Calculated properties

DFT-PBEsol run on Y6AsP4Bi (C2/m), +0.8% uniaxial strain along [001] finished: calculated band gap Eg = 0.0 eV
HSE06+D3 run on N (C2221), at 2 GPa finished: calculated band gap Eg = 9.0 eV [experiment: N2 (Pa-3): optical gap 8.5 eV (film, 6 K, VUV absorption)]
rVV10 run on C4H5BrN2O (P-1, No. 2) finished: calculated band gap Eg = 3.6 eV
r2SCAN+D3(BJ) run on mercury(II) oxide (P3_221, No. 154), ε_biax = -0.75% in the (10-10) plane finished: calculated band gap Eg = 1.4 eV [experiment: unstrained HgO (Pnma): band gap 2.15 eV (300 K)]
r2SCAN+D3(BJ)-ATM run on Rh3Cu2Ag2 (Amm2, No. 38) finished: calculated band gap Eg = 0.0 eV
DFT-PBEsol run on barium ruthenate (P2_1/m, No. 11), at the lattice parameters of SrRuO3 finished: calculated band gap Eg = 0.7 eV
WC run on Cu2HgGeSeTe3 (Cm, No. 8), +2.4% equibiaxial strain in (001), other strain components zero finished: calculated band gap Eg = 0.0 eV
DFT-HSE06 run on Mn6ZnSiN2 (P4/mmm, No. 123) finished: calculated band gap Eg = 0.0 eV
DFT-HSE06 run on Ti2NbCo8Al (Fmmm, No. 69), ε_biax = +1% in the (001) plane finished: calculated band gap Eg = 0.0 eV
DFT-HSE06 run on AgBSe2 (I-42d, No. 122) finished: calculated band gap Eg = 2.7 eV
rev-vdW-DF2 run on CuIrBr6 (C2/m, No. 12), at the lattice parameters of CuIrCl6 finished: calculated band gap Eg = 0.0 eV
DFT-HSE06 run on cesium hexafluoromanganate(IV) (P-3m1, No. 164) finished: calculated band gap Eg = 5.4 eV
r2SCAN+rVV10 run on Co2SSe2 (R-3m, No. 166), at the lattice parameters of Mn2SSe2 finished: calculated band gap Eg = 0.0 eV
HSE06+D3 run on H5NCl2 (Imm2) finished: calculated band gap Eg = 6.8 eV
DFT-HSE06 run on TaSi3C4 (Amm2, No. 38), P = 12 GPa finished: calculated band gap Eg = 0.0 eV
DFT (LDA) run on KB2AsO6 (R-3), on the lattice of KB2SbO6 finished: calculated band gap Eg = 3.0 eV
DFT (LDA) run on CrAlF6 (Fm-3m) finished: calculated band gap Eg = 1.2 eV
DFT-PBEsol run on In2GaBNP3 (P1, No. 1), ε_biax = +2% in the (010) plane finished: calculated band gap Eg = 0.2 eV
DFT-HSE06 run on Na2O (Fd-3m), +2% biaxial strain in the (111) plane finished: calculated band gap Eg = 2.3 eV
DFT-HSE06 run on CsMg3ZnPAs2 (Pmm2), -1.5% biaxial strain in the (010) plane, other dimensions held finished: calculated band gap Eg = 1.6 eV
HSE03 run on KCu4S3 (P4/mmm, No. 123), +2% equibiaxial strain in (001), other strain components zero finished: calculated band gap Eg = 0.0 eV [experiment: unstrained KCu4S3 (P4/mmm): band gap 0 eV (metallic, no gap)]
DFT-PBEsol run on SmAg2Zn (R-3m, No. 166) finished: calculated band gap Eg = 0.0 eV
DFT-r2SCAN run on Y5OSe4 (I4/m, No. 87) finished: calculated band gap Eg = 0.0 eV
r2SCAN+SOC run on LaNi2Ge2 (I4/mmm) finished: calculated band gap Eg = 0.0 eV [experiment: band gap 0 eV (a metal, no gap)]
DSH run on Rb2Hg3Ti2S8 (P-1) finished: calculated band gap Eg = 3.6 eV
DFT (LDA) run on BaCdAsF (P4/nmm, No. 129), uniaxial [001] strain of +1.5% finished: calculated band gap Eg = 1.0 eV
rVV10+U run on Cu2MoTe4 (I-42m, No. 121) finished: calculated band gap Eg = 0.2 eV
HSE03 run on chalcopyrite BeCN2 (I-42d) finished: calculated band gap Eg = 4.9 eV
DFT-HSE06 run on La3BiSe2 (P-3m1), at 1 GPa finished: calculated band gap Eg = 0.0 eV
PBE0@PBE run on beta-beryllia, ε_biax = -1% in the (001) plane finished: calculated band gap Eg = 9.9 eV [experiment: unstrained BeO (P63mc): band gap 10.5 eV]
DFT-HSE06 run on CoPtFe6 (P-6m2, No. 187) (remark: not the ground state) finished: calculated band gap Eg = 0.0 eV
DFT (LDA) run on Na2InBiBr6 (R3, No. 146) finished: calculated band gap Eg = 2.2 eV